| Crystal | Space group | Functional | Average volume per atom [Å³ per atom] | experiment |
|---|---|---|---|---|
| CdSb2Sn | I-42d | WC | 34.0 | - |
| Ba3In2O5Te | P4/mmm | MACE-MPA-0 (machine-learned potential) | 20.4 | - |
| As4Ba3Mg2 | C2/m | PBEsol | 28.7 | - |
| Ca2Sn2Se3S | I4/mmm | PET-MAD-S 1.6+D3(BJ) (machine-learned potential) | 25.7 | - |
| CaMgO2 | Pmmn | PBEsol | 11.5 | - |
| Bi2Se3 (bismuth triselenide) | R-3c | PBEsol | 30.8 | Bi2Se3 (R-3m): volume 28.38 Å³/atom (diffraction) |
| O6Se2Te | P2_1/c | MACE-MPA-0 (machine-learned potential) | 17.3 | - |
| Al5NiPt3 | P3m1 | r2SCAN | 16.7 | - |